First-principles data

- TiSnS$_3$Se [No. 156], biaxially strained by +1.6% in the (0001) plane: MACE-MPA-0+D3(BJ) (machine-learned potential) lowest optical phonon at the zone centre (negative if imaginary) 28.53 cm⁻¹
- Ga2AlN3 [Cm], +1.5% biaxial strain in the (001) plane: DFT (PBE) longest distance from Al to its first shell of neighbours 1.938 Å, strain normal to the (001) plane -1.052 %
- Mn2FeCuSb2 [R3m]: SCAN calculated band gap 0.00 eV
- GeSi7 [P-4m2], -2% biaxial strain in the (001) plane: GFN1-xTB (tight binding) energy relative to the unstrained cell 7.457 meV/atom, mean in-plane stress, positive in tension -2.752 GPa
- AgCr3N [P-4m2]: r2SCAN meta-GGA density of states within about 0.4 eV of the Fermi level 0.463 states/eV per atom, largest spin moment on one atom 2.469 μB
- ScRu$_2$ [No. 194], biaxially strained by +0.75% in the (10$\bar{1}$0) plane: r2SCAN meta-GGA volume 16.3 Å³ per atom
- Sr$_2$Ga$_3$Al$_5$ [No. 3], at p = 4 GPa: PBE+D3(BJ) density of states within about 0.2 eV of the Fermi level 0.223 states/eV per atom
- Ca$_3$BN$_3$ [No. 123]: PET-OMat-S (machine-learned potential) volume 14.8 Å³ per atom; vs observed: volume 14.78 Å³/atom (diffraction)
- α-PbO2-type titanium dioxide, uniaxial strain ∥ [010]: -1%: DFT (PBEsol) longest distance from O to its first shell of neighbours 2.074 Å, mean transverse strain 0.311 %
- Ni$_2$CuSn [No. 216], at p = 6 GPa: DFT-LDA volume 12.1 Å³ per atom; vs observed: Ni2CuSn (Fm-3m) at ambient pressure: volume 13.05 Å³/atom (diffraction)
- Ru$_5$Cu$_2$Al$_3$ [No. 10]: PET-OMat-S (machine-learned potential) bulk modulus 199 GPa
- AgTiV$_2$O$_6$ [No. 8]: rev-vdW-DF2 magnetic moment 0.30 μB per atom
- Sc2HfSiO7 [Cm]: MACE-MPA-0+D3(BJ) (machine-learned potential) shear modulus (Hill average) 42.92 GPa, Young's modulus (Hill average) 115.2 GPa, Poisson's ratio (Hill average) 0.341, longitudinal speed of sound in a polycrystal 6.150 km/s, transverse speed of sound in a polycrystal 3.018 km/s, elastic Debye temperature 428.2 K
- Co$_2$PtO$_4$ [No. 74]: DFT (PBE) (remark: not the ground state) density 7.971 g/cm³, mean distance to the nearest neighbour 2.000 Å, lattice constant a 5.811 Å, lattice constant b 6.157 Å, lattice constant c 8.779 Å, mean distance from the Pt site to its 6 nearest neighbours 2.055 Å
- NaLiS2 [P63/mmc], +1.6% uniaxial strain along [1-100]: PBE0@PBE calculated band gap 2.70 eV
- WMoP2I2 [P-6m2]: PBE+D3(BJ) density of states within about 0.2 eV of the Fermi level 0.658 states/eV per atom
- θ-Al$_2$Cu: DFT (PBE) volume 14.9 Å³ per atom; vs observed: volume 14.96 Å³/atom (diffraction)
- Mo$_2$RuCuAl$_8$ [No. 25], biaxially strained by +2% in the (001) plane: r2SCAN meta-GGA volume 18.3 Å³ per atom
- wolframite-type ScNbO4 [P2/c], +2% biaxial strain in the (001) plane, other dimensions held: DFT (PBEsol) electron effective mass 1.63 electron masses
- In$_2$GaAl$_2$P$_5$ [No. 8]: mBJ hole mass (harmonic mean over directions) 0.349 m_e
- Fe4Ni3 [Immm], -3.6% biaxial strain in the (001) plane, other dimensions held: DFT (PBEsol) magnetic moment 1.61 μB per atom
- GaIn$_5$P$_3$As$_3$ [No. 156]: PET-OMat-S (machine-learned potential) bulk modulus 53 GPa
- GaAl$_2$Sb$_3$ [No. 44]: mBJ hole mass (harmonic mean over directions) 0.193 m_e
- HfZrSn$_2$S$_8$, two-dimensional structure: HSE06 hybrid DFT electron affinity 5.07 eV